According to WC, Cd2PbRb2Se4 (C2/m, monoclinic) has a calculated smallest direct gap of 1.815 eV.
According to GW (G0W0@HSE06), CaAl2S4 (calcium thioaluminate) (I422, tetragonal) has a calculated smallest direct gap of 5.639 eV. When CaAl2S4 (Fddd) is measured, the optical gap is 4.83 eV (at 13 K, by optical absorption, on a single crystal).
According to GW (G0W0@r2SCAN), ZnTe (zinc telluride) (P6_422, hexagonal) (under uniaxial strain of -1.6% in the [1-100] direction) has a calculated smallest direct gap of 1.543 eV. In the lab, unstrained ZnTe (F-43m) shows a band gap of 2.3 eV (bulk).
According to HSE06, Cd3SnTe4 (I-42m, tetragonal) has a calculated smallest direct gap of 2.034 eV.
At the r2SCAN+rVV10 level, chalcopyrite zinc silicon diarsenide (I-42d, tetragonal) (at p = 2 GPa) shows a calculated smallest direct gap of 1.312 eV. Experiment gives ZnSiAs2 (chalcopyrite, I-42d) at ambient pressure a smallest direct gap of 2.13 eV (298 K).
According to HSE06, GeC (germanium carbide) (R3m, rhombohedral) has a calculated smallest direct gap of 4.326 eV.
According to HSE06, wurtzite boron monophosphide ((0001) in-plane biaxial strain of -3%, no out-of-plane cell relaxation) has a calculated smallest direct gap of 3.582 eV. When BP (F-43m) is measured, the smallest direct gap is 4.25 eV (film, photo- and electroreflectance).
At the HSEsol level, SnPb3Te4 (R-3m, rhombohedral) shows a calculated smallest direct gap of 0.886 eV.
According to HSE06, MgCdZn3S5 (R3m) has a calculated smallest direct gap of 2.893 eV.
According to HSE06, ThCdRb2Se4 (P2/m, monoclinic) has a calculated smallest direct gap of 2.613 eV.
According to HSE06, ordered Ga0.25Al0.75N (R3m, rhombohedral) (fixed InAl3N4 cell) has a calculated smallest direct gap of 3.730 eV. When Ga0.25Al0.75N (alloy, P63mc) is measured, the band gap is 5.2 eV (film, doped, 295 K, photoluminescence).
According to HSE06, CdPbSSe (P6_3mc, hexagonal) (at p = 1 GPa) has a calculated smallest direct gap of 2.100 eV.
According to CAM-B3LYP, GaAl2B2Sb5 (R3m) has a calculated smallest direct gap of 2.641 eV.
According to DD-RSH-CAM, RbIrS2 (R-3m) has a calculated smallest direct gap of 2.857 eV.
At the r²SCAN level, Al2GaP2As (I-4m2, tetragonal) shows a calculated smallest direct gap of 2.051 eV.
At the HSE06 level, Li2AgPS4 (I-42m, tetragonal) (sheared by +6.75% between the [100] and [001] axes) shows a calculated smallest direct gap of 3.762 eV, an energy relative to the unstrained cell of 5.607 meV/atom and a shear stress of 1.334 GPa.
According to LAK, ordered In0.5Al0.5N (P3m1, trigonal) (uniaxially strained by +1.6% along [1-100], zero transverse strain) has a calculated smallest direct gap of 1.648 eV. In experiments on In0.5Al0.5N (alloy, wurtzite, P63mc), the optical gap is 2.56 eV (film, sputtered on sapphire, degenerate n-type 10^20-10^21 cm-3, Burstein-Moss shifted).
According to HSE06, ordered CdS0.5Se0.5 (I4_1/amd, tetragonal) has a calculated smallest direct gap of 1.507 eV.
At the HSE06 level, BeO (Pm-3n) (at 5 GPa) shows a calculated smallest direct gap of 7.119 eV. As measured, BeO (P63mc) at ambient pressure has a band gap of 10.5 eV.
According to HSE06, Cd2HgSe3 (Cc) (+0.75% biaxial strain in the (001) plane) has a calculated smallest direct gap of 0.881 eV, an energy relative to the unstrained cell of 0.741 meV/atom and a mean in-plane stress, positive in tension of 0.649 GPa.
According to HSE06, Hg2Mg2Se3Te (P3m1, trigonal) ((0001) in-plane biaxial strain of +2%, no out-of-plane cell relaxation) has a calculated smallest direct gap of 0.768 eV, an energy relative to the unstrained cell of 7.475 meV/atom and a mean in-plane stress, positive in tension of 1.940 GPa.
At the r²SCAN level, PbSnO3 (lead metastannate) (R3m, rhombohedral) shows a calculated smallest direct gap of 3.001 eV. In the lab, PbSnO3 (Fd-3m) shows a band gap of 2.8 eV (powder, UV-vis diffuse reflectance).
At the r²SCAN level, MgTe (magnesium telluride) (R3m, rhombohedral) shows a calculated smallest direct gap of 3.132 eV. Experiment gives MgTe (zincblende, F-43m) a band gap of 3.4 eV (direct, low temperature).
At the HSE06 level, MoBaSe4 (I4_1/a, tetragonal) shows a calculated smallest direct gap of 1.277 eV.